Calculated properties

According to TASK, a (100)-oriented surface of Cd1 Hg4 S1 Te4 (space group Imm2, orthorhombic) (thickness t = 9.0 Å) has an electron affinity χ of 3.9 eV.
At the MVS level, a Pt-for-Cu substitution in Cu1 Ni1 Ti1 Zn1 (space group F4̄3m, cubic) (1 of 8 replaced) shows a DOS near EF (about ±0.4 eV) of 0.646 states/eV per atom.
According to MS-B86bl, a (100)-oriented surface of Ag3 Au2 Pd2 (space group C2/m, monoclinic) (thickness t = 8.8 Å) has a calculated band-gap energy of 0.0 eV.
According to PET-OMat-S (machine-learned potential), neutral antisite Y on the Cu sublattice (9-fold site) in Cu2 Y1 Zn1 (space group Pnma, orthorhombic) (32-atom supercell, elemental reference states) has an energy of formation of 1.7 eV.
According to DFT-PBEsol, a N-for-O substitution (site 4 of 4) in Mg1 O4 Zn3 (space group Pm, monoclinic) (with 12.5% nitrogen) has a M_tot per cell of 0.955 μB and a largest on-site spin moment of 0.351 μB.
According to PET-OMAD-S (machine-learned potential), a neutral missing Se atom in a sheet of C1 Nb2 S1 Se1 (35-atom supercell, elemental reference states) has an energy of formation of 1.5 eV.
According to DFT-PBEsol, a (100)-oriented surface of Au1 In1 Pd3 (space group Cmcm, orthorhombic) (thickness t = 9.2 Å) has a work function Φ of 5.0 eV.
According to hybrid DFT (HSE06), a Pt-for-Ga substitution in tetragonal AgGaS₂ (1 of 8 replaced) (remark: doubtful: the run may have ended in a false, metastable or unconverged electronic or spin state) has a calculated largest Eg near the Fermi energy of 0.772 eV, a calculated energy separation between the highest filled and lowest empty states of 0.000 eV, a M_tot per cell of 1 μB and a largest on-site spin moment of 0.449 μB. As measured, undoped AgGaS2 (I-42d) has a band gap of 2.58 eV.
At the PET-OMat-S (machine-learned potential) level, Ag2 Cr2 S6 Si1 (space group C2/m, monoclinic) (remark: not the ground state) shows a frequency of the lowest Γ-point optical mode (negative values denote imaginary frequencies) of 30.24 1/cm.
At the hybrid DFT (HSE06) level, Y2Au2ZnHg2 (space group Cm) shows an atomic volume of 22 Å^3/atom.
At the DFT (r2SCAN) level, Mo2 N1 Nb2 O9 (space group Imma, orthorhombic) (dopants on mutually distant sites) shows a DOS near EF (about ±0.4 eV) of 0.174 states/eV per atom and a defect–defect interaction energy (negative if attractive) of -0.136 eV.
According to DFT-PBEsol, a (110)-oriented surface of Au (space group C2/m, monoclinic) (thickness t = 9.9 Å) has a DOS near EF (about ±0.4 eV) of 0.295 states/eV per atom.
At the PET-OMat-S (machine-learned potential) level, Bi1 P1 Sb2 Y4 (space group P4/mmm, tetragonal) shows a G_VRH of 34.56 GPa, an E_Hill of 87.01 GPa, a highest zone-center phonon frequency of the computed cell of 177.1 1/cm, an Y₄Sb₃Bi–Y₄P₃Bi mixing energy (Pm3̄m endmembers as reference) of 45.48 meV atom⁻¹, an isotropic Poisson ratio (VRH) of 0.259 and a polycrystalline longitudinal elastic wave velocity vl of 4.182 km s⁻¹.
According to PET-OMat-S (machine-learned potential), As2 Pt1 Rb2 (space group Cmcm, orthorhombic) has an atomic volume of 33 Å^3/atom.
According to DFT-PBEsol, Mn substituting for Cu in HoCu2In (space group Fm-3m) (1 in 16) has an a of 6.543 Å, a mean dopant–neighbour distance over the 8 closest atoms of 2.867 Å and a volume change per atom of 0.336 %.
According to BEEF-vdW, a (100)-oriented surface of Cu3 Ni2 Y2 (space group C2/m, monoclinic) (thickness t = 4.4 Å) has a DOS near EF (about ±0.2 eV) of 0.470 states/eV per atom.